1. MnRh (space group Pm-3m): PBE elastic constant C44 107.0 GPa, largest spin moment on one atom 3.484 μB, Poisson's ratio (Hill average) 0.298, longitudinal speed of sound in a polycrystal 5.636 km/s, transverse speed of sound in a polycrystal 3.024 km/s, elastic Debye temperature 417.6 K; vs experiment: MnRh (tetragonal CuAu (L1_0) type, P4/mmm): ordered moment 2.3 μB (for Mn, 77 K, neutron diffraction)
2. Al4TeSe2S (space group P3m1): SevenNet-l3i5+D3(BJ) (machine-learned potential) elastic constant C44 5.97 GPa
3. Sn₂GePb (space group P3m1): SevenNet-0 (machine-learned potential) elastic constant C44 6.77 GPa
4. ordered ZnS₀.₆₂₅Se₀.₃₇₅ (space group P3m1): PET-MAD-S 1.6 (machine-learned potential) elastic constant C44 27.50 GPa, Poisson's ratio (Hill average) 0.299, longitudinal speed of sound in a polycrystal 4.934 km/s, transverse speed of sound in a polycrystal 2.641 km/s, elastic Debye temperature 319.5 K
5. Ag (space group Fm-3m): r2SCAN elastic constant C44 45.96 GPa; vs experiment: C44 46.12 GPa (single crystal, 293 K, adiabatic)
6. In5P3As2 (space group I-4m2): PET-OMAD-S+D3(BJ) (machine-learned potential) elastic constant C44 38.76 GPa, Poisson's ratio (Hill average) 0.310, Vickers hardness (empirical estimate) 4.266 GPa, longitudinal speed of sound in a polycrystal 4.414 km/s, transverse speed of sound in a polycrystal 2.315 km/s, elastic Debye temperature 261.1 K
7. ordered Mg₀.₅Zn₀.₅SnO₃ (space group R3): SevenNet-l3i5 (machine-learned potential) elastic constant C44 41.88 GPa, Poisson's ratio (Hill average) 0.323, longitudinal speed of sound in a polycrystal 6.040 km/s, transverse speed of sound in a polycrystal 3.086 km/s, elastic Debye temperature 451.7 K
8. Ga₄In₃Sb₇ (space group R3m): PET-OMat-S (machine-learned potential) elastic constant C44 19.25 GPa, Poisson's ratio (Hill average) 0.270, Vickers hardness (empirical estimate) 3.225 GPa, longitudinal speed of sound in a polycrystal 3.564 km/s, transverse speed of sound in a polycrystal 2.002 km/s, elastic Debye temperature 207.1 K
9. LiAlC₂O₆ (space group R3̄): MACE-MPA-0 (machine-learned potential) elastic constant C44 16.45 GPa, Poisson's ratio (Hill average) 0.243
10. KSn₂AsBr₂ (space group P6̄m2): r2SCAN elastic constant C44 16.80 GPa, Poisson's ratio (Hill average) 0.321, longitudinal speed of sound in a polycrystal 3.215 km/s, transverse speed of sound in a polycrystal 1.652 km/s, elastic Debye temperature 175.1 K
11. Hf5SiN8 (space group R-3m): PET-MAD-S 1.6 (machine-learned potential) elastic constant C44 71.71 GPa, Poisson's ratio (Hill average) 0.309, longitudinal speed of sound in a polycrystal 5.860 km/s, transverse speed of sound in a polycrystal 3.078 km/s, elastic Debye temperature 443.8 K
12. LaSe (space group Fm3̄m), on the lattice of LaS: PBE elastic constant C44 12.82 GPa, Poisson's ratio (Hill average) 0.345
13. ZrBrCl (space group P4/nmm): PET-OMat-S (machine-learned potential) elastic constant C44 29.69 GPa
14. GaSc5N6 (space group P-6m2): PET-OMat-S (machine-learned potential) elastic constant C44 119.5 GPa, Poisson's ratio (Hill average) 0.306, longitudinal speed of sound in a polycrystal 7.962 km/s, transverse speed of sound in a polycrystal 4.212 km/s, elastic Debye temperature 592.0 K
15. K₂ClF (space group P4/mmm): PET-MAD-S 1.6 (machine-learned potential) elastic constant C44 8.95 GPa, Poisson's ratio (Hill average) 0.260, longitudinal speed of sound in a polycrystal 4.445 km/s, transverse speed of sound in a polycrystal 2.532 km/s, elastic Debye temperature 282.5 K
16. Al₃NAs₂ (space group I4̄m2): PET-OMat-S (machine-learned potential) elastic constant C44 68.08 GPa, Poisson's ratio (Hill average) 0.250, Vickers hardness (empirical estimate) 8.193 GPa, longitudinal speed of sound in a polycrystal 6.611 km/s, transverse speed of sound in a polycrystal 3.814 km/s, elastic Debye temperature 479.6 K
17. YSc₃GaN₅ (space group R3m): MACE-MPA-0+D3(BJ) (machine-learned potential) elastic constant C44 119.9 GPa
18. ordered W₀.₅Mo₀.₅N (space group P3̄m1): PET-OMat-S (machine-learned potential) elastic constant C44 281.1 GPa, Poisson's ratio (Hill average) 0.239, longitudinal speed of sound in a polycrystal 7.160 km/s, transverse speed of sound in a polycrystal 4.192 km/s, elastic Debye temperature 639.6 K
19. ordered Sn₀.₅Ge₀.₅ (space group P6₃mc): PBE elastic constant C44 24.09 GPa, Poisson's ratio (Hill average) 0.237, Vickers hardness (empirical estimate) 4.405 GPa, longitudinal speed of sound in a polycrystal 3.994 km/s, transverse speed of sound in a polycrystal 2.344 km/s, elastic Debye temperature 249.2 K
20. ordered Ga₀.₅Al₀.₅Sb (space group P3m1): MACE-MPA-0 (machine-learned potential) elastic constant C44 22.83 GPa, Poisson's ratio (Hill average) 0.284, Vickers hardness (empirical estimate) 3.881 GPa, longitudinal speed of sound in a polycrystal 4.246 km/s, transverse speed of sound in a polycrystal 2.331 km/s, elastic Debye temperature 249.4 K; vs experiment: Ga0.5Al0.5Sb (alloy, F-43m): Knoop hardness 335 kgf/mm², or 3.29 GPa (polycrystal)
21. W (space group Im3̄m): PBEsol elastic constant C44 152.1 GPa, Poisson's ratio (Hill average) 0.289, longitudinal speed of sound in a polycrystal 5.244 km/s, transverse speed of sound in a polycrystal 2.854 km/s, elastic Debye temperature 378.5 K; vs experiment: C44 151.4 GPa (bcc, single crystal, 298 K), Poisson's ratio 0.27 (polycrystal, 298 K, typical value, isotropic), longitudinal speed of sound 5.22 km/s (polycrystal, 295 K), transverse speed of sound 2.89 km/s (polycrystal, 295 K), Debye temperature 400 K (low-temperature value)
22. Fe5Co2Pt2Pd (space group P4/mmm): PET-OMat-S (machine-learned potential) elastic constant C44 104.6 GPa, Poisson's ratio (Hill average) 0.310, longitudinal speed of sound in a polycrystal 4.985 km/s, transverse speed of sound in a polycrystal 2.614 km/s, elastic Debye temperature 370.6 K
23. ordered CdS₀.₅Se₀.₂₅Te₀.₂₅ (space group P3m1): PET-OMat-S (machine-learned potential) elastic constant C44 12.63 GPa, Poisson's ratio (Hill average) 0.350, longitudinal speed of sound in a polycrystal 3.574 km/s, transverse speed of sound in a polycrystal 1.716 km/s, elastic Debye temperature 185.9 K
24. Al2AsSb (space group P-4m2), on the lattice of Ga2AsSb: MACE-MPA-0 (machine-learned potential) elastic constant C44 37.25 GPa, Poisson's ratio (Hill average) 0.283, longitudinal speed of sound in a polycrystal 4.890 km/s, transverse speed of sound in a polycrystal 2.690 km/s, elastic Debye temperature 298.6 K
25. MnFeCo2 (space group I-4m2): PET-OMat-S (machine-learned potential) (remark: not the ground state) elastic constant C44 155.3 GPa, Poisson's ratio (Hill average) 0.185, longitudinal speed of sound in a polycrystal 5.488 km/s, transverse speed of sound in a polycrystal 3.410 km/s, elastic Debye temperature 504.8 K
26. Hf₅CN₄ (space group R3̄m): MACE-MPA-0 (machine-learned potential) elastic constant C44 161.0 GPa, Poisson's ratio (Hill average) 0.268, longitudinal speed of sound in a polycrystal 5.921 km/s, transverse speed of sound in a polycrystal 3.335 km/s, elastic Debye temperature 485.2 K
27. TiTa₈AlC₆ (space group P6̄m2): PET-OMat-S (machine-learned potential) elastic constant C44 93.81 GPa, Poisson's ratio (Hill average) 0.284, longitudinal speed of sound in a polycrystal 5.466 km/s, transverse speed of sound in a polycrystal 3.002 km/s, elastic Debye temperature 423.0 K
28. Sr2TiCrO6 (space group P4/mmm): PET-OMat-S (machine-learned potential) elastic constant C44 107.9 GPa, Poisson's ratio (Hill average) 0.254, longitudinal speed of sound in a polycrystal 7.377 km/s, transverse speed of sound in a polycrystal 4.237 km/s, elastic Debye temperature 612.5 K
29. ordered AlTe₀.₅Se₀.₅ (space group R3m): PET-MAD-S 1.6+D3(BJ) (machine-learned potential) elastic constant C44 8.60 GPa
30. Mg₂ScAl₃O₈ (space group R3̄m): rigid-ion Morse (force field) elastic constant C44 71.71 GPa, Poisson's ratio (Hill average) 0.322, longitudinal speed of sound in a polycrystal 9.190 km/s, transverse speed of sound in a polycrystal 4.708 km/s, elastic Debye temperature 726.4 K
31. CaLa₂Cu₂O₆ (space group I4/mmm): SevenNet-0 (machine-learned potential) elastic constant C44 19.37 GPa, Poisson's ratio (Hill average) 0.350, longitudinal speed of sound in a polycrystal 5.418 km/s, transverse speed of sound in a polycrystal 2.603 km/s, elastic Debye temperature 370.0 K
32. MgBi₂TiO₆ (space group R3̄): MACE-MPA-0 (machine-learned potential) elastic constant C44 53.86 GPa, Poisson's ratio (Hill average) 0.244, longitudinal speed of sound in a polycrystal 4.881 km/s, transverse speed of sound in a polycrystal 2.840 km/s, elastic Debye temperature 401.1 K